DFT results

GeBiSbS4, atomically thin sheet; HSE06 hybrid DFT; ionization energy 6.28 eV
GaAl6As5Sb2 (R3m); PET-OMat-S (machine-learned potential) (remark: without LO-TO splitting); maximum zone-center phonon frequency (no LO-TO splitting) 364 cm-1
InGaTe2 (R3m); MACE-MPA-0+D3(BJ) (machine-learned potential); V/N 32.4 Å^3/atom
collinsite (Ca2MgH4P2O10), biaxially strained by +1% in the (001) plane; DFT (PBEsol); calculated energy gap 5.45 eV
CaH2O2, atomically thin sheet, isotropic in-plane strain of +3%; DFT (PBE); EA 1.27 eV
Cu4S2SeTe (R3m); PET-OMAD-S (machine-learned potential); Voigt–Reuss–Hill shear modulus 12.03 GPa; VRH-averaged elastic modulus E 34.37 GPa; elastic constant C11 97.57 GPa; elastic constant C12 70.39 GPa; elastic constant C13 68.61 GPa; elastic constant C33 111.6 GPa
SnSiO4 (Cmmm); DFT (PBEsol) (remark: without LO-TO splitting); maximum zone-center phonon frequency (no LO-TO splitting) 827 cm-1
α-bismuth ferrite, external pressure of 8 GPa; HSE06 hybrid DFT; calculated E_g^dir 3.453 eV; highest spin magnetic moment among all atomic sites 4.099 Bohr magnetons; vs experiment: BiFeO3 (R3c) at ambient pressure: ordered moment = 3.8 μB (for Fe, approximate)
RhCoCu4Al6 (P2/m); DFT (PBEsol); density 5.945 g/cm3; mean NN distance 2.480 Å; cell parameter a 4.888 Å; b-axis lattice constant 4.703 Å; cell parameter along the c axis 7.024 Å; ∠(a, c) of the conventional cell 91.31 °
Cd3ZnS2Se2 (R3m); DFT (PBEsol); CBM effective mass 0.08 m_e
Ti3Ni12Ga (P-6m2); DFT (PBE); enthalpy of formation -0.43 eV per atom
ZrSi2Ge3 (I-4m2); DFT (PBEsol) (remark: without LO-TO splitting); maximum zone-center phonon frequency (no LO-TO splitting) 359 cm-1
Hf2Nb3N5 (P-6m2); PET-OMat-S (machine-learned potential); Voigt–Reuss–Hill shear modulus 180.4 GPa; VRH-averaged elastic modulus E 446.5 GPa; elastic constant C11 514.3 GPa; elastic constant C12 152.0 GPa; elastic constant C13 139.2 GPa; elastic constant C33 675.4 GPa
In5P3As2 (R3m); DFT (PBE); enthalpy of formation -0.23 eV per atom
NbSeSCl2, atomically thin sheet; PBE0@PBE; EA 2.89 eV
NbMoS4 (P-3m1), +0.8% biaxial strain in the (0001) plane; r2SCAN+rVV10 (remark: doubtful: the average over energy may be far from the value at the Fermi level itself, and can even change the other way); DOS within ~0.4 eV of E_F 0.342 states/eV per atom
lithiophilite (lithium manganese phosphate), +3% axial strain in the [001] direction; DFT (PBEsol) (remark: not the ground state); net magnetization 0.71 μ_B/atom
AgPO3 (silver metaphosphate) (Fd-3m); DFT (PBE); V/N 10.0 Å^3/atom; vs experiment: AgPO3 (P21/c): volume = 13.11 Å³/atom (diffraction)
InN (indium nitride) (P-6m2); rSCAN; energy relative to wurtzite 584.6 meV/atom
YGa3Al2N6 (P3m1); DFT (PBEsol); CBM effective mass 0.24 m_e
ZrTa3Si4 (Pm); r2SCAN meta-GGA; DOS within ~0.2 eV of E_F 0.458 states/eV per atom
MnSe (manganese selenide) (I-4m2), (110) biaxial strain, ε_∥ = +2%, ε_⊥ = 0; SCAN; highest spin magnetic moment among all atomic sites 4.225 Bohr magnetons
In2AlN3 (I-4m2); MACE-MPA-0 (machine-learned potential); elastic constant C44 85.02 GPa; VRH Poisson's ratio 0.306; empirical-model Hv 9.204 GPa; polycrystalline longitudinal elastic wave velocity v_l 6.068 km/s; polycrystalline shear wave velocity 3.208 km/s; Debye temperature derived from elastic moduli 443.5 K
Ba2ZnN2 (I4/mmm), biaxially strained by -3% in the (100) plane; DFT (PBEsol) (remark: doubtful); lowest Γ-point phonon frequency excluding acoustic modes (imaginary reported as negative) 40.03 cm-1